Simulation summary

PBEsol predicts that a sheet of LiBiBr4 (-0.5% biaxial strain in its plane) (remark: doubtful) has a mh* (harmonic average over directions) of 1.085 m₀.
LDA gives WVSeTe3 (P3m1) (+2.4% biaxial strain in the (0001) plane) a mean density of states in a window of roughly ±0.2 eV centred on EF of 0.364 states/eV per atom, a spin polarisation of the electronic states near the Fermi level of -16.77 % and a largest local magnetic moment (spin contribution) of 0.707 μB.
AM05 gives HfZr3C3N (R3m) (+2.4% biaxial strain in the (0001) plane) a mean density of states in a window of roughly ±0.2 eV centred on EF of 0.155 states/eV per atom.
rev-vdW-DF2 predicts that ZrTi3Se8 (P-4m2) has a mean density of states in a window of roughly ±0.4 eV centred on EF of 0.430 states/eV per atom.
r²SCAN gives CoNi3Ge2Si2 (Pm) (+3% uniaxial strain along [010]) a calculated band gap Eg of 0.00 eV.
PBEsol predicts that anatase (titanium dioxide) has a cell volume per atom of 11.3 Å^3/atom. As measured, TiO2 (I41/amd) has a volume of 11.37 Å³/atom (298 K, diffraction).
PBE predicts that Ag4VO4 (I-4) (remark: doubtful: it includes the strain energy of another functional's geometry) has an enthalpy of formation of -0.93 eV per atom.
PBE predicts that scheelite-type silver pertechnetate (+3% uniaxial strain along [001], other dimensions held) has a calculated band gap Eg of 1.90 eV.
PBEsol gives HfCo2 (Fd-3m) (remark: doubtful) a total magnetic moment per atom of 0.09 μB per atom.
PET-OMat-S (machine-learned potential) predicts that TiNiSi (P-62m) (remark: without LO-TO splitting) has an ω_max(Γ) of 420 cm-1.
PBE predicts that ordered In0.5Ga0.5Te (R-3m) has an enthalpy of formation of -0.26 eV per atom.
PBE predicts that Na4TeO5 (P-1) (at 12 GPa) has a longest O bond length in the first coordination shell of 2.079 Å and a relative volume variation of -13.70 %.
PBEsol+D3(BJ) predicts that NaMg4LaSb4 (P2/m) has a me* of 0.31 m₀.
PBE predicts that Cs4InNbBr12 (R-3m) (remark: doubtful) has a mh* (harmonic average over directions) of 2.329 m₀.
rev-vdW-DF2 predicts that CdSc2SnO6 (P-3m1) (remark: doubtful: the gap is so narrow that the bands may be inverted) has a me* of 0.55 m₀.
SevenNet-0 (machine-learned potential) gives Ag2CuTi (P4/mmm) (at 16 GPa) a cell volume per atom of 14.2 Å^3/atom.
LDA predicts that an ultrathin sheet of iridium oxide (IrO2) (+2% biaxial strain in its plane) has a mean density of states in a window of roughly ±0.2 eV centred on EF of 0.906 states/eV per atom and an avg. in-plane σ2D (tension > 0) of 3.917 N/m.
r²SCAN predicts that Y3Sc4N7 (R-3m) (R-3m order with 29% unlike pairs) has a ρ_calc of 5.059 g cm⁻³, a ⟨dNN⟩ of 2.324 Å, a lattice constant a of 3.306 Å and a lattice parameter c of 56.66 Å.
HSE06@PBE predicts that ordered Ge0.125Si0.875 (Cm) has a calculated band gap Eg of 0.91 eV.
PBE predicts that L12 Pd3Fe (Pm-3m) (+2.4% biaxial strain in the (001) plane) has a ρ_calc of 10.43 g cm⁻³, a ⟨dNN⟩ of 2.741 Å, a smallest first-neighbour distance of iron of 2.741 Å, a longest Fe bond length in the first coordination shell of 2.815 Å and a strain perpendicular to the (001) plane of -3.058 %.
CHGNet 0.3.0 (machine-learned potential) gives Ge2Si (Imm2) a cell volume per atom of 22.7 Å^3/atom.
PBEsol predicts that ScCu2InO4 (P-3m1) (+3% biaxial strain in the (0001) plane) (remark: doubtful) has a mean in-plane normal stress in the tension-positive convention of 5.719 GPa.
PBE predicts that Cr5B4C2 (Cmmm) has a lattice constant a of 2.860 Å, a cell parameter along the b axis of 19.97 Å and a lattice parameter c of 3.102 Å.
LDA predicts that MgSnSSe (R3m) has an enthalpy of formation of -0.99 eV per atom.